Within rSCAN, the point defect Cu_i⁰ in alpha-gallium germanium telluride (24-atom simulation cell, with respect to the elemental phases) (remark: doubtful: it includes the strain energy of another functional's geometry) is found to have a formation energy of 1.68 eV.
The point defect V_Mg⁰ in magnesium germanium nitride in P3m1 (biaxial ε∥ = -2.25%, (0001) plane in the ordered lattice's basis, cell size 36 atoms) was studied in HSE06@PBE, where its calculated largest eigenvalue gap in the neighborhood of the Fermi level equals 1.360 eV, its calculated HOMO-LUMO gap equals 1.360 eV, its total spin magnetic moment of the cell equals 2 Bohr magnetons and its max. atomic spin moment ms equals 0.208 Bohr magnetons. Measurements on MgGeN2 (Pna21) find a band gap of 4.28 eV (film, optical transmittance).
Within r²SCAN+D3(BJ)-ATM, HfZr2Ti2N5 in Cm is found to have a DOS within ~0.4 eV of EF of 0.366 states/eV per atom.
A (11-20)-oriented surface of ordered Cd0.5Hg0.5Te in P3m1 (9.2 Å slab) was studied in r2SCAN meta-GGA, where its ionization potential equals 5.45 eV.
Within PBE+D3(BJ), the point defect O_N in GaInNAs in R3m (1 out of 7) is found to have a DOS within ~0.4 eV of EF of 0.101 states/eV per atom.
NaBiTiSnO6 in R3 was studied in MACE-MPA-0 (machine-learned potential), where its Debye temperature derived from elastic moduli equals 453.8 K.
A thin film exposing the (010) face of ZrWSi2 (film thickness ~10 Å, plane indexed on the ordered lattice, Ta replacing the outermost Zr atoms) was studied in r2SCAN meta-GGA, where its WF equals 4.06 eV.
A (010)-oriented surface of Mo2TaTi in Imm2 (4.4 Å slab) was studied in EAM (force field), where its γ_surf equals 1.93 J/m^2.
Within DFT (PBE), a (11-20)-oriented surface of AlInCO in P3m1 (8.5 Å slab) is found to have a DOS within ~0.2 eV of EF of 0.151 states/eV per atom.
The point defect V_La⁰ in hexagonal lanthanum oxide (biaxially strained by +2% in the (0001) plane, supercell of 30 atoms, oxygen-rich) was studied in DFT (PBE) (remark: doubtful), where its formation energy equals 3.27 eV.
Within revPBE, Fe6AsP2 in P-6 is found to have a total magnetic moment per atom of 1.03 Bohr magnetons per atom.
A (001)-oriented surface of Co2Ir in C2/c (6.3 Å slab) was studied in DFT (PBE), where its DOS within ~0.2 eV of EF equals 1.388 states/eV per atom, its spin polarisation in the vicinity of the Fermi level equals 4.84 % and its max. atomic spin moment ms equals 1.770 Bohr magnetons.